Simulation summary

| crystal | space group | system | functional | remark | result | experiment |
|---|---|---|---|---|---|---|
| Si4CGe3 | Pmm2, no. 25 | substitutional phosphorus impurity at the silicon site (site 8 of 8), 6.25% P | HSE12 | - | density of states N(E) averaged over approximately EF ± 0.4 eV 0.083 states/eV per atom | - |
| (110)-oriented ordered PdGe0.5Si0.5 surface | P4mm, no. 99 | 14.5 Å film | r2SCAN meta-GGA | - | E_surf 0.74 J/m^2 | - |
| (110)-oriented Ca2LaY surface | P4mm, no. 99 | 10.5 Å film | vdW-DF-cx | - | work function Φ 1.72 eV | - |
| La4Ir3Cu | Pmm2, no. 25 | neutral iridium vacancy (site 1 of 3), 32-atom cell, from the pure elements | PET-OMat-S (machine-learned potential) | - | energy of formation 0.91 eV | - |
| (11-20)-oriented InGa3N2As2 surface | P3m1, no. 156 | 9.1 Å film | DFT (PBEsol) | - | conduction band minimum below the vacuum level 4.48 eV | - |
| polonium (Po) | Pm-3m, no. 221 | (111) slab, 11.4 Å film | HSE06 hybrid DFT | doubtful: it includes the strain energy of another functional's geometry | E_surf 0.25 J/m^2 | - |
| rubidium calcium chloride (RbCaCl3) | P4/mbm, no. 127 | (101) slab, 8.7 Å film | r2SCAN meta-GGA | - | E_surf 0.36 J/m^2 | - |
| (010)-oriented Ca2Mg3Au2Ga surface | Cm, no. 8 | 10.9 Å film | SevenNet-0 (machine-learned potential) | - | E_surf 0.61 J/m^2 | - |
| NbMoCuAl3 | P63mc, no. 186 | - | optB88-vdW | - | density of states N(E) averaged over approximately EF ± 0.4 eV 0.377 states/eV per atom | - |
| (010)-oriented PdCo3SiGe3 surface | Cm, no. 8 | 8.9 Å film | HSE06 hybrid DFT | doubtful: it includes the strain energy of another functional's geometry | E_surf 1.58 J/m^2 | - |
| K2NiF4-type distrontium ruthenate | - | substitutional scandium impurity at the ruthenium site, 1 in 5 | PBEsol+DMFT | - | largest screened d-shell local moment in the paramagnetic phase 1.267 μ_B; maximum instantaneous local moment of a d shell 1.934 μ_B | - |
| HfTiGe | P31m, no. 157 | substitutional zirconium impurity at the hafnium site, 1 in 9 | r2SCAN meta-GGA | - | density of states N(E) averaged over approximately EF ± 0.4 eV 0.578 states/eV per atom | - |
| Mg2Si | Fm-3m | - | SevenNet-l3i5 (machine-learned potential) | - | average volume per atom 21.4 Å³/atom | volume = 21.22 Å³/atom (diffraction) |
| (11-20)-oriented CaZn2Bi2 surface | P-3m1, no. 164 | 9.1 Å film | r2SCAN meta-GGA | - | ⟨dNN⟩ 2.832 angstrom; extent of the slab's atomic coordinates along the surface normal 7.508 angstrom; minimum nearest-neighbour distance 2.714 angstrom | - |
| calcium titanate-type magnesium aluminate | - | substitutional carbon impurity at the oxygen site (next to 3 Al), 6.25% C | DD-RSH-CAM | doubtful | calculated largest eigenvalue gap in the neighborhood of the Fermi level 3.872 eV | - |
| In2PBi | I-42d, no. 122 | - | r2SCAN meta-GGA | - | E_form -0.19 eV/atom | - |
| hcp Sn | P63/mmc | (0001) surface, 21.3 Å film | HSE06 hybrid DFT | doubtful: it includes the strain energy of another functional's geometry | E_surf 0.40 J/m^2 | Sn (I41/amd): mean surface energy = 0.68 J/m² (polycrystal) |
| (11-20)-oriented MgIn6Sn2 surface | P-3m1, no. 164 | 7.8 Å film | HSE06 hybrid DFT | - | calculated energy gap 0.00 eV | - |
| Hf4S3Se5 | P3m1 | Sb substituting for Se (site 4 of 5), 1 in 20 | PET-OMat-S+D3(BJ) (machine-learned potential) | - | ΔE_sub 2.49 eV | - |
| Pd2Au3Cu | C2/m, no. 12 | neutral palladium vacancy (site 3 of 3), 36-atom cell | HSE06 hybrid DFT | - | density of states N(E) averaged over approximately EF ± 0.4 eV 0.255 states/eV per atom | - |
| (11-20)-oriented TiMo3Ga2C2 surface | P3m1, no. 156 | 7.6 Å film | HSE06 hybrid DFT | - | work function Φ 3.78 eV | - |
| Cu5Pd3Sn3 | Cm | - | DFT-LDA | - | density of states N(E) averaged over approximately EF ± 0.4 eV 0.310 states/eV per atom | - |
| skippenite (Bi2Se2Te) | R-3m | Ge substituting for Te, 1 in 7 | vdW-DF3-opt1 | doubtful: it includes the strain energy of another functional's geometry | ΔE_sub 2.13 eV | - |
| SrZn11 | I41/amd | Au substituting for Zn (site 1 of 3), 1 in 22 | N12 | - | density of states N(E) averaged over approximately EF ± 0.4 eV 0.214 states/eV per atom | - |